At the MS2 level, skutterudite As3Co shows a volume of 17 Å^3/atom. Experimentally, it has a volume of 17.26 Å³/atom (diffraction).

At the HSEsol level, monoclinic Cl4Te in C2/c shows a volume of 34 Å^3/atom. Experiment gives it a volume of 30.23 Å³/atom (diffraction).

At the revTPSS level, Mn5Si3-type Si3Y5 shows an a-axis length of 8.425 Å and a lattice parameter c of 6.324 Å. When it is measured, a = 8.429, c = 6.352 Å (Mn5Si3 type).

At the HSE level, cubic lutetium nitride LuN in Fm-3m shows a theoretical bandgap of 0.9 eV. In the lab, it shows a band gap of 1.6 eV (rock-salt).

According to optB86b-vdW, orthorhombic Zr-Pt compound ZrPt in Cmcm has a volume of 19 Å^3/atom. In experiments on ZrPt (Pm-3m), the volume is 18.13 Å³/atom (diffraction).

According to r²SCANh, powellite (CaMoO4) has a volume of 13 Å^3/atom. In experiments on it, the volume is 12.98 Å³/atom (diffraction).

At the optB88-vdW level, AlB2-type ScB2 in P6/mmm shows a rigidity modulus μ of the isotropic aggregate of 193 GPa, a Young's modulus (isotropic average) of 433 GPa, a Poisson's ratio of a randomly oriented polycrystal of 0.124, a C11 of 490 GPa, a C12 of 51.0 GPa and a C13 of 69.4 GPa. Measurements on it find a Young's modulus of 480 GPa (experiment quoted from Levchenko et al.).

At the r²SCAN+D4 level, monoclinic B8Na2O13 in P2_1/c shows a volume of 10 Å^3/atom. When it is measured, the volume is 10.70 Å³/atom (diffraction).